Q: What does DFT-r2SCAN give for a random solid solution of SnₓGe₁₋ₓO₂ (x = 0.5) (P4₂/mnm)?
A: The atomic volume is 10.7 A^3/atom.

Task: estimate the DFT-r2SCAN result for a random solid solution of BN₁₋ₓPₓ (x = 0.031) (F4̄3m).
Answer: atomic volume 6.0 A^3/atom

Task: estimate the r²SCAN+rVV10 result for a random solid solution of PbₓMg₁₋ₓSe (x = 0.622) (Fm3̄m).
Answer: atomic volume 25.9 A^3/atom

Task: estimate the r²SCAN+rVV10 result for PtSe₂ (R3̄m).
Answer: atomic volume 22.0 A^3/atom
Experimentally, PtSe2 (P-3m1) has a volume of 20.18 Å³/atom (diffraction).

Q: What does r²SCAN+rVV10 give for Bi2S6O21 (P-1)?
A: The atomic volume is 13.0 A^3/atom.

Task: estimate the r²SCAN+rVV10 result for PtIrTe4 (P2/m).
Answer: atomic volume 24.7 A^3/atom

Q: What does DFT-r2SCAN give for a random alloy of Al2.5Ni1.5C3 (R-3m)?
A: The atomic volume is 10.9 A^3/atom.

Q: What does r²SCAN+rVV10 give for MgIn2Te4 (R-3m)?
A: The atomic volume is 34.2 A^3/atom.

Q: What does DFT-r2SCAN give for a random solid solution of VₓTi₁₋ₓN (x = 0.75) (Fm3̄m)?
A: The atomic volume is 9.1 A^3/atom.

Task: estimate the DFT-r2SCAN result for a random solid solution of ZnₓMg₁₋ₓGeP₂ (x = 0.5) (I4̄2d).
Answer: atomic volume 21.0 A^3/atom

Task: estimate the r²SCAN+rVV10 result for a random solid solution of MgₓZn₁₋ₓTe (x = 0.111) (F4̄3m).
Answer: atomic volume 28.7 A^3/atom

Task: estimate the DFT-r2SCAN result for a random solid solution of Cu₃AsS₀.₄₁₇Se₃.₅₈₃ (I4̄2m).
Answer: atomic volume 21.1 A^3/atom